Simulation summary

When HfS (P-6m2) is measured, a = 3.375, c = 3.435 Å (hexagonal). WC-type HfS was studied in r²SCAN, where its lattice constant a equals 3.388 Å, its lattice constant c equals 3.425 Å, its density equals 10.27 g/cm³ and its mean distance to the nearest neighbour equals 2.600 Å.

Pb3Si5 in Pmm2 (+2% biaxial strain in the (001) plane) was studied in PBE, where its density of states within about 0.2 eV of the Fermi level equals 0.211 states/eV per atom and its mean in-plane stress, positive in tension equals 1.284 GPa.

A freestanding sheet of Hf2TiSnS8 (+0.5% uniaxial strain in its plane, at right angles to a shortest lattice vector) was studied in PBEsol, where its calculated band gap equals 0.61 eV.

Within vdW-DF, LiSb in #123 is found to have a bulk modulus of 37 GPa.

ordered HgSe0.2Te0.8 in #82 was studied in Stillinger-Weber (force field) (remark: without LO-TO splitting), where its highest zone-center phonon equals 200 cm-1.

CdZn2O3 in I-4m2 was studied in PBEsol, where its volume equals 13.2 Å³/atom.

AgCu3O2 in #64 (-2% uniaxial strain along [100]) was studied in PBEsol (remark: doubtful), where its lattice constant b equals 6.912 Å.

Within CHGNet 0.3.0+D3(BJ) (machine-learned potential), ordered Ge0.25Si0.75O2 in #47 (-1% uniaxial strain along [001]) is found to have an energy relative to the unstrained cell of 1.229 meV/atom and a uniaxial stress, positive in tension of -4.823 GPa.

Experiment gives unstrained HfS2 (1T octahedral layered, P-3m1) a band gap of 1.96 eV. CdI2-type HfS2 (-2% uniaxial strain along [1-100]) was studied in GW (G₀W₀@LDA), where its calculated band gap equals 1.76 eV.

AlB3N3P in #25 (at 4.5 GPa) was studied in PBE+D3(BJ), where its calculated smallest direct gap equals 1.142 eV.

Within PBEsol, Cs2NaAlCl6 in Fm-3m (-1% biaxial strain in the (001) plane) (remark: doubtful) is found to have a hole mass (harmonic mean over directions) of 1.563 m_e.

Experiment gives Ni (Fm-3m) a saturation moment per atom of 0.606 μB (at absolute zero). face-centered cubic Ni was studied in SCAN, where its magnetic moment equals 0.75 μB/atom.

Within BLYP, CoAg2Al3 in #156 (spins alternating (10-10) planes) is found to have a density of states within about 0.4 eV of the Fermi level of 0.582 states/eV per atom and a largest spin moment on one atom of 0.001 μB.

Within PBE, Ba3Cd2As4 in #12 (+0.5% biaxial strain in the (100) plane) is found to have an energy relative to the unstrained cell of 0.354 meV/atom and a mean in-plane stress, positive in tension of 0.409 GPa.

Sc3InGa2N6 in #156 (-3.6% biaxial strain in the (0001) plane) was studied in PBEsol (remark: doubtful), where its static dielectric constant equals 37.3.

Within PBE, Cs2SnBr3I3 in #42 (+1.2% biaxial strain in the (100) plane) is found to have a lattice constant a of 11.46 Å, a lattice constant b of 11.85 Å, a lattice constant c of 11.91 Å, a density of 4.126 g/cm³, a mean distance to the nearest neighbour of 3.067 Å and a shortest distance from Br to its first shell of neighbours of 2.669 Å.

K3Mo2O7Br in #194 was studied in AM05, where its hole mass (harmonic mean over directions) equals 7.944 m_e.

ordered Cd0.5Hg0.5Te in #160 was studied in LDA, where its volume equals 33.7 Å³/atom.

Within PBEsol+D3(BJ), ordered Cd0.25Mg0.5Zn0.25S0.75Se0.25 in #8 (+2.4% biaxial strain in the (001) plane) is found to have a volume of 22.6 Å³/atom.

Experimentally, ZrFe2 (Fd-3m) has an ordered moment of 1.56 μB (MgCu2 type, for Fe). C15 ZrFe2 was studied in PBE, where its density of states within about 0.2 eV of the Fermi level equals 0.857 states/eV per atom, its spin polarisation near the Fermi level equals -15.52 % and its largest spin moment on one atom equals 1.733 μB.

In experiments on InAs (F-43m), the volume is 27.79 Å³/atom (diffraction). Within SevenNet-l3i5 (machine-learned potential), wurtzite InAs is found to have a volume of 29.5 Å³/atom.

A freestanding sheet of BiInSeTe2 was studied in RPBE (remark: doubtful), where its ionization potential equals 4.95 eV.

Experiment gives unstrained Si3N4 (P31c) an optical gap of 5.6 eV (powder, diffuse reflectance edge). Within r²SCAN, α-Si3N4 in P31c (+1% biaxial strain in the (11-20) plane) is found to have a calculated band gap of 5.32 eV.

Within PET-OMat-S (machine-learned potential), HfNbO4 in #166 (-3% biaxial strain in the (0001) plane, other dimensions held) is found to have an energy relative to the unstrained cell of 39.78 meV/atom and a mean in-plane stress, positive in tension of -20.68 GPa.